Task: estimate the r²SCANh result for Hf2 S5 Se3 Zr2 (Pm).
Answer: calculated electronic band gap 1.3 eV

Q: What does PBEsol+SOC give for Al6 La1 Mn1 (P4/mmm) (collinear AFM, moments changing sign from one (001) plane to the next) (remark: doubtful: it includes the strain energy of another functional's geometry)?
A: The E − E_FM (FM-initialized reference) is 15.84 meV per Mn atom.

Q: What does v2-sregTM give for IrNi7 (Fm-3m) (+3% uniaxial strain along [001])?
A: The electronic DOS in a window of about ±0.2 eV centered on the Fermi energy is 1.416 states/eV per atom, the electron spin polarization in an energy window around E_F is -54.66 % and the highest spin magnetic moment among all atomic sites is 0.858 Bohr magnetons.

Q: What does optPBE-vdW give for Hg2BeSTe2 (I-4m2)?
A: The formation energy from the elements is -0.2 eV atom⁻¹.

Task: estimate the r²SCAN+D3(BJ) result for S4 Se6 Si1 Sn4 (P3m1).
Answer: calculated min. direct gap 1.020 eV

Task: estimate the HSE06 result for Ge1 Pd3 Sr1 (Imma).
Answer: calculated electronic band gap 0.0 eV

Task: estimate the HSE06 result for Ba1 Cd2 K2 Se4 (C2/m).
Answer: calculated electronic band gap 2.2 eV

Task: estimate the r2SCAN result for Ag7 F31 Zr6 (R-3).
Answer: volume per atom 12 Å³/atom
As measured, Ag7 F31 Zr6 (R-3) has a volume of 12.61 Å³/atom (diffraction).